Simulation summary

MoTeS4 (space group No. 10) / rVV10 (remark: doubtful: it relaxed to a cell whose proportions differ from the given one's by over 8%) / formation energy per atom: -0.29 eV/atom
V2TaCrNb2C6 (space group C2) / r²SCAN (remark: not the ground state; doubtful) / net magnetization: 0.18 μ_B/atom
Hg5S2Se2Te (space group No. 44) / GGA-PBEsol / formation energy per atom: -0.18 eV/atom
Gd2Si2O7 (space group No. 12) / GGA-PBEsol / Θ_D (elastic): 436.3 K
HfTa2Pt2S10 (space group C2/m), -0.75% biaxial strain in the (100) plane / HSE06+D3(BJ) / electronic density of states near the Fermi level (within about 0.4 eV): 0.218 states/eV per atom / E(ε) − E(0): 1.060 meV atom⁻¹ / average in-plane normal stress (+ tensile, − compressive): -1.235 GPa
NbV3C4 (space group No. 25) / PET-OMat-S (machine-learned potential) / G_H: 49.10 GPa / E_Hill: 135.9 GPa / Poisson's ratio (Hill): 0.384 / longitudinal wave velocity of the polycrystalline aggregate: 7.212 km/s / S-wave velocity of the polycrystalline material: 3.135 km/s / Θ_D (elastic): 457.8 K
LaTiPt2Al (space group No. 119), at the lattice parameters of SrTiPt2Al / r²SCAN / mean NN distance: 2.721 Å / ⟨d_NN⟩ (La site, 16-fold coordination): 3.411 Å
GaAl5SbAs5 (space group P3m1) / SevenNet-l3i5 (machine-learned potential) (remark: without LO-TO splitting) / maximum zone-center phonon frequency (no LO-TO splitting): 353 cm-1
BaCu2O2 (space group No. 141) / r²SCAN / atomic volume: 16.5 Å³ per atom [experiment: volume 16.48 Å³/atom (diffraction)]
CdZnGeSe4 (space group I-4), -2.4% uniaxial strain along [100] / r²SCAN / atomic volume: 25.6 Å³ per atom
NaAuF2 (space group No. 194), at the lattice parameters of NaAgF2 / r²SCAN / computed band gap E_g: 0.38 eV
KYIn2Cl6 (space group No. 146) / PET-OMAD-S (machine-learned potential) / C44: 7.34 GPa / Poisson's ratio (Hill): 0.380 / longitudinal wave velocity of the polycrystalline aggregate: 2.694 km/s / S-wave velocity of the polycrystalline material: 1.184 km/s / Θ_D (elastic): 125.1 K